compound	symmetry	system	functional	result	expt.
barium triselenide	No. 113	+3.6% strain applied along the [100] axis	r2SCAN	minimum optical phonon frequency ω$_{min}$ at the Γ point (imaginary modes negative) 54.05 1/cm; directionally averaged lattice thermal conductivity κ$_{L}$ at room temperature 0.892 W/mK; κ$_{L}$ perpendicular to c at room temperature 0.905 W/mK; κ$_{ph}$ ∥ c at room temperature 0.865 W/mK; average κ$_{L}$ at room temperature (isotopically pure) 0.895 W/mK	unstrained BaSe3 (P-421m): thermal conductivity = 1.07 W/(m K) (polycrystal, 295 K, total thermal conductivity of a semiconductor)
α-VIr	No. 65	-	r2SCAN	minimum optical phonon frequency ω$_{min}$ at the Γ point (imaginary modes negative) 121.8 1/cm	-
AlSeI	No. 12	-	HSE06+D3	minimum optical phonon frequency ω$_{min}$ at the Γ point (imaginary modes negative) 26.93 1/cm	-
PbAl2O4	P6322	-	B1WC	minimum optical phonon frequency ω$_{min}$ at the Γ point (imaginary modes negative) -139.5 1/cm	-